Benchmark for Cu2Se (P21/c)

Formation energy: calculated: r²SCAN -0.133 eV/atom; r2SCAN+rVV10 -0.124 eV/atom | lab: -59.31 kJ/mol, or -0.2049 eV/atom (formation enthalpy, powder, 298.15 K, calorimetry); -65.7 kJ/mol, or -0.227 eV/atom (formation enthalpy, powder, 298.15 K, EMF)